First-principles data

AuGaS2 in I-42d / PBEsol+SOC / cell volume per atom: 20.7 Å³ per atom
ordered Mg$_{0.75}$Cd$_{0.25}$Te in P$\bar{4}$m2, no. 115 / PBEsol+SOC / lowest ω$_{opt}$(Γ) (< 0 if imaginary): 34.65 cm-1
ordered Mg$_{0.25}$Zn$_{0.75}$Se in P$\bar{4}$3m, no. 215 / MACE-MPA-0+D3(BJ) (machine-learned potential) / formation enthalpy: -0.82 eV atom⁻¹
ordered Mg$_{0.5}$Zn$_{0.5}$Se$_{0.25}$Te$_{0.75}$ in Cm, no. 8 / SOGGA / calculated energy band gap: 1.21 eV
CaSeO4 in I-4 / DFT-PBEsol / C$_{11}$: 11.27 GPa / C$_{12}$: -0.43 GPa / C$_{13}$: 3.21 GPa / C$_{33}$: 6.11 GPa / C$_{44}$: 0.30 GPa
LaBiRuAlO$_6$ in R3, no. 146, under 3 GPa / BEEF-vdW / density of states within about 0.2 eV of the Fermi energy: 0.461 states/eV per atom / near-E$_F$ spin polarization: -95.26 % / largest on-site spin moment: 0.733 Bohr magnetons
Sr₂AsBr in R3̄m / mBEEF / formation enthalpy: -1.83 eV atom⁻¹
Sc2Ga in I4/mmm / DFT-r2SCAN / calculated energy band gap: 0.00 eV
TiNb$_2$ in P6$_3$/mmc, no. 194 / vdW-DF-cx / cell volume per atom: 17.4 Å³ per atom
wurtzite AlN in P63mc / DFT-PBEsol / cell volume per atom: 10.5 Å³ per atom; vs experimental value: volume 10.43 Å³/atom (diffraction)
Ba3SrAg4P2As2 in Cm / DFT-r2SCAN / cell volume per atom: 26.3 Å³ per atom
tetragonal PbTiO$_3$ in P4mm, no. 99, +2% [100] uniaxial strain, lateral dimensions fixed / DFT-HSE06 / calculated lowest direct bandgap: 3.986 eV
In2SbSe in P4/mmm / DFT-PBEsol (remark: without LO-TO splitting) / top zone-centre optical mode: 167 cm-1
Sr2NaLaIr in P4/mmm / DFT-HSE06 / lowest ω$_{opt}$(Γ) (< 0 if imaginary): 57.79 cm-1
Ti3Nb3Al2C4 in P-3m1 / optB86b-vdW / density of states within about 0.4 eV of the Fermi energy: 0.322 states/eV per atom
BaMg$_3$ in Pmmm, no. 47 / PET-OMat-S (machine-learned potential) / formation enthalpy: 0.01 eV atom⁻¹
TaNiSi in F$\bar{4}$3m, no. 216, biaxial ε$_∥$ = -2%, (001) plane / r2SCAN+rVV10 / ab-plane ρ × λ: 8.975 10⁻¹⁶ Ω m² / ρλ product along [001]: 10.37 10⁻¹⁶ Ω m² / strain-induced change in total energy: 11.90 meV/atom / average in-plane stress (tensile positive): -6.614 GPa
ordered MoSSe$_{0.5}$Te$_{0.5}$ in Cm, no. 8 / rVV10 / formation enthalpy: -0.65 eV atom⁻¹
CBrN in Pmmn, no. 59, under 8 GPa / HSE06+D3 / distance from nitrogen to the furthest atom in its first coordination sphere: 1.154 angstrom / volume change: -33.09 %
ordered Hf$_{1.25}$Zr$_{0.75}$S in Cm, no. 8 / DFT-PBEsol / density of states within about 0.4 eV of the Fermi energy: 0.418 states/eV per atom / G$_{VRH}$: 54.05 GPa / Hill Young's modulus E$_H$: 143.5 GPa / maximum phonon frequency at Γ (simulation cell): 383.4 cm-1 / mixing enthalpy with respect to P$\bar{3}$m1 Zr$_2$S and P$\bar{3}$m1 Hf$_2$S: 1.076 meV/atom / Poisson's ratio ν$_H$ in the Hill approximation: 0.328
Rb2AgAuS2 in P-6m2 / mBEEF / formation enthalpy: -0.74 eV atom⁻¹
Zr$_2$AuAl$_3$ in R$\bar{3}$m, no. 166 / DFT-PBEsol / C$_{33}$: 260.7 GPa / C$_{44}$: 80.74 GPa / intraband plasma frequency ω$_p$ (isotropic average): 2.750 eV / ω$_p$ (basal plane): 2.741 eV / ħω_p,c: 2.768 eV / orientation-averaged ρλ product: 20.65 10⁻¹⁶ Ω m²
PdTe5 in P2/m, +3.6% shear strain between [100] and [010] / DFT-r2SCAN / mean nearest-neighbour distance: 2.784 angstrom / shortest center-to-vertex distance in the Te coordination polyhedron: 2.712 angstrom / distance from tellurium to the furthest atom in its first coordination sphere: 3.513 angstrom
KAlSbH in R3m, no. 160 / DFT-r2SCAN / electron effective mass: 0.39 mₑ
ordered NaAgCl$_{1.5}$Br$_{0.5}$ in P4/mmm, no. 123 / r2SCAN+D3(BJ)-ATM / average high-frequency dielectric constant: 3.589 / zero-frequency electronic refractive index (directional average): 1.894
Sb$_3$GaS$_3$Se$_3$ in R3, no. 146 / DFT-PBEsol / lowest ω$_{opt}$(Γ) (< 0 if imaginary): 38.50 cm-1
Zr$_2$TiNiSi$_4$ in Pm, no. 6 / AM05 / density of states within about 0.2 eV of the Fermi energy: 0.485 states/eV per atom
TiTa2Ir in P42/mmc / LAK / density of states within about 0.2 eV of the Fermi energy: 0.698 states/eV per atom
ordered Sn$_{0.25}$Ge$_{0.375}$Si$_{0.375}$ in Pm, no. 6 / AM05 / density of states within about 0.4 eV of the Fermi energy: 0.058 states/eV per atom
LiRhF$_6$ in R$\bar{3}$, no. 148 / DFT-r2SCAN / lowest ω$_{opt}$(Γ) (< 0 if imaginary): -836.1 cm-1
MgNi$_2$Al in P4/mmm, no. 123, uniaxial [110] strain of +0.75% / DFT-r2SCAN / avg. transverse strain ε$_T$: -0.235 %
In2TiF6 in C2/m / rVV10 / calculated energy band gap: 1.46 eV